Calculated properties

We ran GGA-PBEsol on the (110) surface of cristobalite-like GeSe2 (space group I-42d) (10.2 Å film) and found that its E_vac − E_VBM is 6.1 eV. We ran LDA on a S-for-N substitution in Ga2NP (space group No. 115) (1/8 substitution) and found that its substitutional energy is -0.7 eV. We ran GGA-PBEsol on the (001) face of rock-salt lutetium nitride (t_film = 11.7 Å) and found that its electron affinity χ is 3.3 eV. When InAlPSb (space group No. 156) is calculated with r²SCAN, the a-axis lattice constant is 4.262 Å and the c is 6.994 Å. When the (001) face of ZrTiO4 (zirconium titanate) (space group No. 13) (t_film = 10.3 Å) is calculated with LDA, the electron affinity χ is 4.1 eV. We ran MS2 on the (111) face of fluorite-type purple plague (t_film = 6.9 Å) and found that its D(E) averaged from about 0.2 eV below to about 0.2 eV above EF is 0.576 states/eV per atom. When the (110) face of L10 PdNi (t_film = 3.8 Å) is calculated with GGA-PBEsol, the vacuum work function is 5.2 eV. We ran GGA-PBE on a neutral Ni-on-Si antisite defect (next to 2 Ir, 4 Ni and 6 Si) in iridium nickel silicide IrNiSi2 (space group No. 25) (32-site supercell, all Δμ = 0 relative to the elemental phases) (remark: doubtful: it includes the strain energy of another functional's geometry) and found that its defect formation energy is 1.1 eV. When the (010) face of yttrium tantalum silicide YTaSi2 (space group No. 26) (t_film = 10.6 Å) is calculated with GGA-PBEsol, the γ_surf is 1.7 J/m^2. We ran PBE+D3(BJ) on a 2D sheet of palladium niobium sulfide PdNb2S6 (space group No. 12) (2 layers thick) and found that its D(E) averaged from about 0.2 eV below to about 0.2 eV above EF is 0.167 states/eV per atom. We ran r²SCAN on the (110) face of LiPN2 (space group No. 122) (t_film = 9.7 Å) and found that its electron affinity χ is 3.0 eV. Measurements on Al4C3 (R-3m) find a band gap of 2.3 eV (single crystal, optical absorption). When rhombohedral Al4C3 (space group R-3m) is calculated with GGA-PBE, the theoretical maximum gap around the Fermi energy is 1.419 eV and the theoretical HOMO-LUMO energy gap ΔEHL is 1.419 eV. We ran GGA-PBEsol on a 2D sheet of hafnium tantalum niobium selenide Hf2TaNbSe8 (remark: doubtful: it includes the strain energy of another functional's geometry) and found that its E_mix (reference: HfTaSe4 and HfNbSe4 sheets of the same type) is -1.051 meV atom⁻¹. We ran r²SCAN on the (100) surface of HfO2 (space group P42/nmc) (8.9 Å film) and found that its γ_surf is 1.7 J/m^2. When the (100) face of ThCr2Si2-type BaPd2As2 (t_film = 8.9 Å) is calculated with vdW-DF-cx (remark: doubtful: it includes the strain energy of another functional's geometry), the γ_surf is 0.9 J/m^2. We ran PBE+D3(BJ) on the (010) face of CdSb (cadmium antimonide) (space group No. 61) (t_film = 8.2 Å) and found that its electron affinity χ is 3.7 eV.